Within PBEsol, the (0001) facet of MnFe2Ni9 (P-3m1, trigonal) (6.1 Å thick film) is found to have a density of states within about 0.2 eV of the Fermi level of 1.093 states/eV per atom, a spin polarisation near the Fermi level of -46.15 % and a largest spin moment on one atom of 3.014 μB. Within HSE06@PBE, the (100) facet of ordered In0.4Al0.6P (Imm2, orthorhombic) (6.0 Å thick film) is found to have a theoretical band gap of 1.12 eV. When SnO (P4/nmm) is measured, the electron affinity is 3.8 eV (printed film about 4 nm thick, UPS). A nanosheet of SnO (Pmn21, orthorhombic) (3L) was studied in HSE06@PBE, where its electron affinity equals 3.13 eV. Within HSE06@PBE, the (110) facet of ordered Ba0.5Sr0.5O (P4/mmm, tetragonal) (5.4 Å thick film) is found to have an electron affinity of 1.09 eV. A neutral Al vacancy in zinc-blende AlP (F-43m) (54-atom cell, P-rich) was studied in PBE (remark: doubtful: it includes the strain energy of another functional's geometry), where its defect formation energy equals 3.62 eV. Within PBE, the (11-20) surface of HfMoN2 (P-6m2) (4.5 Å film) (remark: doubtful: it includes the strain energy of another functional's geometry) is found to have a surface energy of 1.60 J/m2. HfSnSiGeO8 (Imm2) was studied in HSEsol, where its theoretical band gap equals 3.37 eV. NaAg3F4 (Pm-3m, cubic) was studied in PET-MAD-S 1.6 (machine-learned potential), where its energy of formation equals -1.58 eV/atom. In experiments on ZnTe (P63mc), the band gap is 2.3 eV (nanostructure, micro-photoluminescence of single nanowires at room temperature). Within LDA, hexagonal ZnTe (P63mc, hexagonal) is found to have a theoretical band gap of 1.07 eV. TiC (I4/mmm) was studied in PBE, where its density of states within about 0.4 eV of the Fermi level equals 0.158 states/eV per atom. K2PdBr3Cl (Amm2, orthorhombic) was studied in PBEsol, where its highest zone-centre vibration of the computed cell equals 308.3 cm⁻¹ and its energy of mixing from K2PdCl4 and K2PdBr4 in the P4/mmm structure equals 0.984 meV/atom. BaCaTi2O6 (P4/mmm) was studied in rigid-ion Morse (force field), where its volume equals 12.1 Å³/atom. NbNO (I41md) was studied in LDA (remark: doubtful: it includes the strain energy of another functional's geometry), where its energy of formation equals -2.01 eV/atom. CdZn2O3 (P3m1, trigonal) was studied in HSE06, where its theoretical widest gap near the Fermi level equals 1.402 eV and its theoretical gap between filled and empty levels equals 1.402 eV. Experimentally, bulk SiO2 (quartz, P3121) has a band gap of 9.0 eV (approximate). Within PBEsol, the (0001) facet of alpha-quartz SiO2 (7.3 Å thick film) is found to have a theoretical band gap of 3.58 eV. HfTa3Se3O5 (Pmm2) was studied in MACE-MPA-0 (machine-learned potential), where its highest zone-centre vibration of the computed cell equals 641.7 cm⁻¹. A neutral C-site vacancy (VC) (site 4 of 4) in SnC (P63mc, hexagonal) (48-site supercell) was studied in PBEsol, where its theoretical widest gap near the Fermi level equals 0.290 eV and its theoretical gap between filled and empty levels equals 0.000 eV. NbMoN2 (P63/mmc, hexagonal) was studied in PBE (remark: without LO-TO splitting), where its top optical phonon equals 600 cm-1. Within PET-OMat-S (machine-learned potential), PtNiGeSi (P4mm) is found to have a lowest optical phonon at the zone centre (negative if imaginary) of 77.83 cm⁻¹. Within r2SCAN, the (11-20) facet of AlBN2 (P3m1, trigonal) (5.7 Å thick film) is found to have an ionization energy of 5.26 eV. A neutral As vacancy in chalcopyrite BeSnAs2 (I-42d) (32-atom cell) was studied in LAK, where its net spin moment of the cell equals 1 μB and its largest spin moment on one atom equals 0.136 μB. ordered Hf0.5Ti0.5N (P4/mmm, tetragonal) was studied in PBEsol (remark: doubtful: it includes the strain energy of another functional's geometry), where its energy of formation equals -2.13 eV/atom. Within r2SCAN, the (010) facet of ordered Sn0.5Si0.5O2 (Pc, monoclinic) (10.7 Å thick film) (remark: doubtful: it includes the strain energy of another functional's geometry) is found to have a surface energy of 0.84 J/m2. A neutral S interstitial (S_i) in 1T-TiS2 (27-atom supercell at +1% equibiaxial strain parallel to (0001), Ti-rich growth conditions) was studied in r2SCAN+rVV10 (remark: doubtful: it includes the strain energy of another functional's geometry), where its defect formation energy equals 4.31 eV.